compound; symmetry; case; observed; theory; remark; result
In2Ti6N; P-3m1, no. 164; Va_In^× defect, vs. pure elements, 27 atoms/cell; -; SOGGA; doubtful: it includes the strain energy of another functional's geometry; formation energy 4.21 eV
(001)-oriented Al3Fe4 surface; I4/mmm, no. 139; 9.8 Å thick; -; r2SCAN; doubtful; degree of spin polarisation around E_F -9.02 %
La3Ru; Pnma; Au substituting for Ru, 1 in 8; -; r2SCAN; -; DOS within ~0.4 eV of E_F 1.096 states/eV per atom
AlNi5Se2; -; Se_Ni^× defect (10-fold site) in a sheet, periodic cell with 32 atoms; -; PBEsol; doubtful; WF 4.64 eV
Ga4InCuSe8; P-42m, no. 111; H_i^× defect, periodic cell with 28 atoms; -; r2SCAN+D4; -; "calculated largest energy gap near the Fermi level 0.649 eV; calculated highest occupied to lowest unoccupied eigenvalue gap 0.000 eV"
La2YPt2; P4/mbm; neutral Y-on-La antisite, 30-atom cell; -; r2SCAN; -; DOS within ~0.4 eV of E_F 0.926 states/eV per atom
(010)-oriented Hg3S2Te surface; Cc, no. 9; 19.4 Å thick; -; HSE06; -; electron affinity χ 4.90 eV
In4Na4AsP3; P1, no. 1; -; -; r2SCAN; -; "transverse sound velocity v_t of the polycrystalline aggregate 2.063 km/s; elastic-constant Debye temperature T_D 232.5 K"
(100)-oriented NiSrGe2 surface; Cmmm, no. 65; 10.3 Å thick; -; SG4; doubtful: it includes the strain energy of another functional's geometry; E_surf 1.03 J m⁻²
Rh6In3B2Sn2; P-62m, no. 189; Sn_In^× defect, vs. pure elements, 26 atoms/cell; -; optB88-vdW; doubtful: it includes the strain energy of another functional's geometry; formation energy -0.19 eV
Mn4Fe7RhSi4; P-43m; -; -; PET-OMat-S (machine-learned potential); -; elastic-constant Debye temperature T_D 578.3 K
CuNi2Ru; P-6m2, no. 187; -; -; PBEsol+SOC; -; DOS within ~0.2 eV of E_F 1.050 states/eV per atom
(10-10)-oriented CsIBr2 surface; R-3m, no. 166; 7.4 Å thick; -; LDA; doubtful: it includes the strain energy of another functional's geometry; E_surf 0.14 J m⁻²
(010)-oriented Sn4NiPd surface; P21/c, no. 14; 10.4 Å thick; -; HSE03; doubtful: it includes the strain energy of another functional's geometry; E_surf 0.66 J m⁻²
HgBr2; P-3m1, no. 164; 2D slab, 2-layer; -; r2SCAN+rVV10; -; electron affinity χ 5.01 eV
L12 Co3Ta; Pm-3m, no. 221; -; -; SG4; -; DOS within ~0.4 eV of E_F 1.075 states/eV per atom
Cu3Co3Pt2; C222, no. 21; -; -; PBEsol; -; bulk elastic modulus 213 GPa
Zn3YP3; P63/mmc, no. 194; -; -; HSE06; -; calculated highest occupied to lowest unoccupied eigenvalue gap 0.828 eV
(001)-oriented CaLiAs surface; Pnma, no. 62; 3.9 Å thick; -; MS0; -; calculated energy gap 1.23 eV
FeSi; Pm-3m; As substituting for Si, 1 in 16; -; PBEsol+DMFT; -; "largest long-lived d-shell local moment in the paramagnetic state 0.181 Bohr magnetons; largest instantaneous d-shell moment m_inst 1.581 Bohr magnetons"
CeH2P2O6; P-3m1, no. 164; -; volume 14.28 Å³/atom (293 K, diffraction); HSE06+D3; -; mean atomic volume 14.1 Å^3/atom
Ga3In2N3As2; Cm, no. 8; -; -; r2SCAN; -; DOS within ~0.2 eV of E_F 0.061 states/eV per atom
(0001)-oriented Ru3Nb surface; P63/mmc, no. 194; 8.7 Å thick; -; PBEsol; -; WF 4.61 eV
Ga5In2Sb7; Cm, no. 8; -; -; HSE06; -; "calculated largest energy gap near the Fermi level 0.549 eV; calculated highest occupied to lowest unoccupied eigenvalue gap 0.549 eV"